With MACE-MPA-0+D3(BJ) (machine-learned potential), we obtain for Na3PSe4 in P-421c a volume per atom of 23.2 Å^3/atom. Calculations on ordered Sn0.5Si0.5 in I-4m2 with GGA-PBE yield a volume per atom of 21.8 Å^3/atom. As measured, Ru (P63/mmc) has a volume of 13.55 Å³/atom (diffraction). Calculations on face-centered cubic elemental ruthenium with DFT-LDA yield a volume per atom of 13.1 Å^3/atom. With PET-OMAD-S (machine-learned potential), we obtain for Ta2WMo2 in C2/m a volume per atom of 16.2 Å^3/atom. Calculations on InSn in C2/m with GGA-PBEsol yield a volume per atom of 26.1 Å^3/atom. With DFT-LDA, we obtain for ordered Cd0.2Zn0.8Te0.6Se0.4 in Cm a volume per atom of 26.0 Å^3/atom. Calculations on Mg2AsBr in R-3m with SevenNet-0 (machine-learned potential) yield a volume per atom of 23.1 Å^3/atom. With GGA-PBE, we obtain for NiZnSn2 in P-3m1 a volume per atom of 19.8 Å^3/atom. Calculations on TaCu in R-3m with GGA-PBEsol yield a volume per atom of 15.0 Å^3/atom. Measurements on Rb2S (Fm-3m) find a volume of 37.31 Å³/atom (diffraction). Calculations on antifluorite dirubidium sulfide in Fm-3m with PET-OMat-S (machine-learned potential) yield a volume per atom of 40.1 Å^3/atom. Calculations on strontium magnesium niobate in P-3m1 with MACE-MPA-0 (machine-learned potential) yield a volume per atom of 13.3 Å^3/atom. Experimentally, Au (Fm-3m) has a volume of 16.88 Å³/atom (293 K, diffraction). Calculations on gold with r²SCAN yield a volume per atom of 17.6 Å^3/atom. In the lab, NbSi2 (P6222) shows a volume of 14.60 Å³/atom (diffraction). Calculations on C40 NbSi2 in P6222 with PET-OMAD-S (machine-learned potential) yield a volume per atom of 14.4 Å^3/atom. Calculations on AlGa2Sb3 in Imm2 with GGA-PBE yield a volume per atom of 30.1 Å^3/atom. As measured, CrO2 (P42/mnm) has a volume of 9.50 Å³/atom (diffraction). With MACE-MPA-0 (machine-learned potential), we obtain for rutile-type chromium(IV) oxide a volume per atom of 10.1 Å^3/atom. With GGA-PBE, we obtain for LuYIr6BC3 in P-6m2 a volume per atom of 13.2 Å^3/atom. With Stillinger-Weber (force field), we obtain for ZnHgTe2 in Cm a volume per atom of 30.9 Å^3/atom. With GGA-PBE, we obtain for rock-salt hafnium(IV) carbide in Fm-3m a volume per atom of 12.5 Å^3/atom. With PET-MAD-S 1.6 (machine-learned potential), we obtain for tetratantalum hafnium pentacarbide in C2/m a volume per atom of 11.3 Å^3/atom. Calculations on SbTe in P-3m1 with PET-OMat-S (machine-learned potential) yield a volume per atom of 34.6 Å^3/atom. When Ca3SiO (Pnma) is measured, the volume is 20.98 Å³/atom (diffraction). With DFT-LDA, we obtain for Ca3SiO in Pm-3m a volume per atom of 19.5 Å^3/atom. With PBE+D3(BJ), we obtain for HfSeTe in P3m1 a volume per atom of 26.5 Å^3/atom. Calculations on Pd3Li in Pm-3m with GGA-PBE yield a volume per atom of 14.6 Å^3/atom. With MACE-MPA-0 (machine-learned potential), we obtain for ZrHfO4 in I41/a a volume per atom of 11.5 Å^3/atom. With PET-MAD-S 1.6 (machine-learned potential), we obtain for ordered Ba2Hg0.5Cd0.5Sn in R-3m a volume per atom of 37.7 Å^3/atom. Calculations on TaNbCN in R-3m with PET-OMAD-S (machine-learned potential) yield a volume per atom of 10.8 Å^3/atom. Experimentally, AlSb (F-43m) has a volume of 28.86 Å³/atom (diffraction). Calculations on aluminium antimonide with r²SCAN yield a volume per atom of 29.5 Å^3/atom. Calculations on PbCdSeS in I-4m2 with DFT-LDA yield a volume per atom of 23.3 Å^3/atom. With PET-OMat-S (machine-learned potential), we obtain for WAs2 in C2/m a volume per atom of 17.4 Å^3/atom. With r²SCAN, we obtain for TiWO4 in P-421m a volume per atom of 10.9 Å^3/atom. Calculations on ordered InAs0.5Sb0.5 in P3m1 with PET-OMAD-S (machine-learned potential) yield a volume per atom of 31.4 Å^3/atom. As measured, SiO2 (P3221) has a volume of 12.55 Å³/atom (diffraction). Calculations on alpha-quartz silicon(IV) oxide with MACE-MPA-0+D3(BJ) (machine-learned potential) yield a volume per atom of 12.6 Å^3/atom.